DFT results

FePS₃ (iron phosphorus trisulfide) (space group C2/m)
functional: revTPSS
remark: it relaxed far from the starting structure
spin magnetic moment μ_S on the iron atom: 3.31 Bohr magnetons
observed: ordered moment 4.52 μB (monoclinic layered, single crystal, for Fe, 2 K, single-crystal neutron diffraction)

lawrencite (iron(II) chloride) (space group R3̄m)
functional: HSE06 hybrid DFT
spin magnetic moment μ_S on the iron atom: 3.62 Bohr magnetons
observed: ordered moment 4.4 μB (hexagonal, for Fe, neutron diffraction)

barium iron selenide BaFe₂Se₃ (space group Pnma)
functional: PBE+D3
spin magnetic moment μ_S on the iron atom: 2.75 Bohr magnetons
observed: ordered moment 2.75 μB (for Fe, 5 K, neutron powder diffraction)

spinel FeCr2S4 (space group Fd-3m)
functional: PBE+D3
remark: D3 may have made this false
spin magnetic moment μ_S on the iron atom: 2.90 Bohr magnetons
spin magnetic moment μ_S on the chromium atom: 2.55 Bohr magnetons
observed: ordered moment 4.2 μB (for Fe, at 4.2 K, by neutron diffraction, on a powder), ordered moment 2.64 μB (cubic spinel, for Cr, 4 K, neutron powder diffraction)

FeSb₂O₄ (space group P4₂/mbc)
functional: PBE+D3
remark: D3 may have made this false
spin magnetic moment μ_S on the iron atom: 3.36 Bohr magnetons
observed: ordered moment 3.8 μB (for Fe, 4.2 K, neutron powder diffraction)

hematite (iron sesquioxide)
functional: BEEF-vdW
spin magnetic moment μ_S on the iron atom: 3.46 Bohr magnetons
observed: ordered moment 4.9 μB (α, for Fe, 4.2 K)

Fe3P (space group I-4)
functional: LAK
spin magnetic moment μ_S on the iron atom: 3.12 Bohr magnetons
observed: ordered moment 1.25 μB (for Fe, neutron diffraction)

rutile ferrous fluoride (space group P4₂/mnm)
functional: optB88-vdW
spin magnetic moment μ_S on the iron atom: 3.30 Bohr magnetons
observed: ordered moment 4.05 μB (rutile, powder, for Fe, neutron diffraction)